Calculated properties

| Compound | Symmetry | System | Theory | Remark | Result | measured |
|---|---|---|---|---|---|---|
| USb2 | No. 129 | - | LDA | not the ground state | density of states within about 0.2 eV of the Fermi level 2.843 states/eV per atom; largest spin moment on one atom 1.639 μB | ordered moment = 1.88 μB (for U) |
| Cu2AgI4 | No. 111 | 1 GPa | vdW-DF-cx | - | density of states within about 0.2 eV of the Fermi level 0.727 states/eV per atom | - |
| ZrAuCuIn | F-43m | on the lattice of ZrRhCuIn | MGGAC | - | density of states within about 0.2 eV of the Fermi level 0.343 states/eV per atom; mean Fermi velocity 6.605 10⁵ m/s | - |
| CoTiVO4 | Cm | - | PBEsol | - | density of states within about 0.2 eV of the Fermi level 0.436 states/eV per atom; spin polarisation near the Fermi level -72.21 %; largest spin moment on one atom 1.981 μB | - |
| Ir6WTa | No. 187 | +2% biaxial strain parallel to (0001) | LDA | - | density of states within about 0.2 eV of the Fermi level 0.464 states/eV per atom | - |
| MgCu2F6 | P-31m | - | LDA | - | density of states within about 0.2 eV of the Fermi level 0.882 states/eV per atom; spin polarisation near the Fermi level -99.99 %; largest spin moment on one atom 0.706 μB | - |
| InNi2PdSb | No. 156 | - | r2SCAN+rVV10 | - | density of states within about 0.2 eV of the Fermi level 0.508 states/eV per atom | - |
| PbAu2Ag | No. 36 | -2.25% biaxial strain parallel to (100) | HSE06 | - | density of states within about 0.2 eV of the Fermi level 0.277 states/eV per atom; energy relative to the unstrained cell 2.006 meV/atom; mean in-plane stress, positive in tension -1.088 GPa | - |
| Zn3Ni2V | No. 123 | - | PBEsol | - | density of states within about 0.2 eV of the Fermi level 0.606 states/eV per atom; shear modulus (Hill average) 61.40 GPa; Young's modulus (Hill average) 164.2 GPa; elastic constant C11 250.7 GPa; elastic constant C12 94.85 GPa; elastic constant C13 158.3 GPa | - |
| AgAuTi | No. 107 | in the ScAuAg lattice | r²SCAN | - | density of states within about 0.2 eV of the Fermi level 0.560 states/eV per atom; mean Fermi velocity 3.275 10⁵ m/s; spin polarisation near the Fermi level 37.77 %; elastic constant C11 89.62 GPa; elastic constant C12 97.79 GPa; elastic constant C13 58.88 GPa | - |
| Ni2Mo2W | No. 107 | -0.8% uniaxial strain parallel to [001] | WC | - | density of states within about 0.2 eV of the Fermi level 0.356 states/eV per atom | - |
| Mn2HfP2 | No. 139 | - | LDA (VWN) | - | density of states within about 0.2 eV of the Fermi level 0.713 states/eV per atom | - |